First-principles data

We ran DFT-PBEsol on WMoRuCo5 in C2 (under uniaxial strain of -2.4% in the [010] direction) and found that its density of states within about 0.4 eV of the Fermi level is 0.906 states/eV per atom, its energy relative to the unstrained cell is 9.450 meV/atom and its uniaxial stress, positive in tension is -10.91 GPa. When Ti2NbAl9 in C2/m is calculated with DFT (LDA), the density of states within about 0.4 eV of the Fermi level is 0.364 states/eV per atom. We ran r²SCAN+D3(BJ) on TaSe5 in Cmcm (P = 4.5 GPa) and found that its density of states within about 0.4 eV of the Fermi level is 0.315 states/eV per atom. When PtAu in Cmmm is calculated with DFT-HSE06, the density of states within about 0.4 eV of the Fermi level is 0.401 states/eV per atom. When LaCoNb2O7Cl in P4/mmm is calculated with r²SCAN-L, the density of states within about 0.4 eV of the Fermi level is 0.244 states/eV per atom, the spin polarisation near the Fermi level is -93.74 % and the largest spin moment on one atom is 2.582 μB. In the lab, it shows an ordered moment of 3.5 μB (for Co, neutron powder diffraction). We ran DFT-HSE06 on AlIn2Sb3 in Imm2 ([100] axis strained by +2%, remaining dimensions unchanged) and found that its density of states within about 0.4 eV of the Fermi level is 0.289 states/eV per atom. When Co2Cu3NiAl6 in Pm is calculated with MS-PBEl, the density of states within about 0.4 eV of the Fermi level is 0.367 states/eV per atom. When RuCu3Al8 in C222 is calculated with LAK, the density of states within about 0.4 eV of the Fermi level is 0.367 states/eV per atom. When Au9In4 in P-43m (biaxial ε∥ = -1.5%, (001) plane) is calculated with r²SCAN+SOC, the density of states within about 0.4 eV of the Fermi level is 0.219 states/eV per atom. When Nb2VPt in P4_2/mmc (FM) is calculated with DFT-HSE06, the density of states within about 0.4 eV of the Fermi level is 0.568 states/eV per atom, the spin polarisation near the Fermi level is 0.06 % and the largest spin moment on one atom is 1.171 μB. We ran DFT-PBEsol on Mg3IrO6 in R-3 (biaxial ε∥ = -2%, (0001) plane) and found that its density of states within about 0.4 eV of the Fermi level is 0.613 states/eV per atom, its energy relative to the unstrained cell is 6.561 meV/atom and its mean in-plane stress, positive in tension is -4.728 GPa. When Bi2Ir2O7 in Fd-3m (-1.5% biaxial strain in the (111) plane) is calculated with WC, the density of states within about 0.4 eV of the Fermi level is 0.330 states/eV per atom, the energy relative to the unstrained cell is 6.344 meV/atom and the mean in-plane stress, positive in tension is -5.296 GPa. We ran PBEsol+SOC on W2VO6 in P4_2/mnm and found that its density of states within about 0.4 eV of the Fermi level is 0.457 states/eV per atom, its largest spin moment on one atom is 1.601 μB and its largest orbital moment on one atom, in size is 0.057 μB. When Sc2In3YP6 in P3m1 is calculated with DFT-r2SCAN, the density of states within about 0.4 eV of the Fermi level is 0.167 states/eV per atom. When Ag2Sb2MnSe6 in C2 (C2 order with 67% unlike pairs) is calculated with r²SCAN+rVV10, the density of states within about 0.4 eV of the Fermi level is 0.379 states/eV per atom, the spin polarisation near the Fermi level is 38.55 % and the largest spin moment on one atom is 4.252 μB. When HfAuMn in I4mm (in the unit cell of HfPdMn) is calculated with DFT-PBEsol, the density of states within about 0.4 eV of the Fermi level is 0.799 states/eV per atom, the shear modulus (Hill average) is 58.63 GPa, the Young's modulus (Hill average) is 158.7 GPa, the largest spin moment on one atom is 3.039 μB and the Poisson's ratio (Hill average) is 0.353. When Sn4Ta4TeSe3 in I4mm (+2% biaxial strain in the (001) plane, other dimensions held) is calculated with rev-vdW-DF2, the density of states within about 0.4 eV of the Fermi level is 0.403 states/eV per atom. We ran DFT (LDA) on Ga6AlNSb6 in Imm2 and found that its density of states within about 0.4 eV of the Fermi level is 0.104 states/eV per atom. When Sr3Ta2TiO9 in P-3m1 (-2.4% uniaxial strain along [11-20], other dimensions held) is calculated with DFT (LDA), the density of states within about 0.4 eV of the Fermi level is 0.199 states/eV per atom, the energy relative to the unstrained cell is 7.919 meV/atom and the uniaxial stress, positive in tension is -8.941 GPa. We ran DFT-HSE06 on Fe2NiIrGe8 in Immm and found that its density of states within about 0.4 eV of the Fermi level is 0.199 states/eV per atom, its spin polarisation near the Fermi level is 15.00 % and its largest spin moment on one atom is 1.474 μB. We ran r²SCAN+rVV10 on ordered TiS0.75Se0.25Te in P3m1 (in the unit cell of Mo4S3SeTe4) (remark: doubtful) and found that its density of states within about 0.4 eV of the Fermi level is 0.722 states/eV per atom. We ran DFT-r2SCAN on Sc6ZnAl5 in Cmmm and found that its density of states within about 0.4 eV of the Fermi level is 0.462 states/eV per atom. We ran PBEsol+SOC on Zn2SbNi3O8 in R-3m (remark: not the ground state) and found that its density of states within about 0.4 eV of the Fermi level is 0.253 states/eV per atom, its largest spin moment on one atom is 1.272 μB and its largest orbital moment on one atom, in size is 0.102 μB. We ran DFT-PBEsol on CaYSe2 in R-3m and found that its density of states within about 0.4 eV of the Fermi level is 0.350 states/eV per atom and its energy relative to the P4/mmm order is -2.961 meV/atom. We ran DFT-r2SCAN on Pd7AuAl8 in Cm and found that its density of states within about 0.4 eV of the Fermi level is 0.355 states/eV per atom. When ZrCoGe in Pnma is calculated with WC, the density of states within about 0.4 eV of the Fermi level is 0.723 states/eV per atom. When WAs in Cmcm (-3% biaxial strain in the (001) plane) is calculated with DFT-HSE06, the density of states within about 0.4 eV of the Fermi level is 0.458 states/eV per atom, the energy relative to the unstrained cell is 31.18 meV/atom and the mean in-plane stress, positive in tension is -9.387 GPa. We ran rMS-RPBEl on ordered SnSi2.5Ge1.5C2 in R3m (P = 1 GPa) and found that its density of states within about 0.4 eV of the Fermi level is 0.181 states/eV per atom. When Y6As2Sb3Bi in C2/m (-1.5% biaxial strain in the (001) plane) is calculated with OFR2, the density of states within about 0.4 eV of the Fermi level is 0.137 states/eV per atom. When HfScIr2 in P42/mmc (+2.4% uniaxial strain along [100]) is calculated with vdW-DF3-opt2 (remark: doubtful: the cells may differ in a second way, such as a distortion that only some of them made, so their differences needn't come from the stated change), the density of states within about 0.4 eV of the Fermi level is 0.584 states/eV per atom. When LaMnNP in P4/nmm (ISPIN = 1) is calculated with optB88-vdW, the density of states within about 0.4 eV of the Fermi level is 0.616 states/eV per atom. When Ca3Zn2Ga in P-3m1 (+1% biaxial strain in the (10-10) plane, other dimensions held) is calculated with DFT-PBEsol, the density of states within about 0.4 eV of the Fermi level is 0.574 states/eV per atom, the energy relative to the unstrained cell is 1.036 meV/atom and the mean in-plane stress, positive in tension is 0.926 GPa.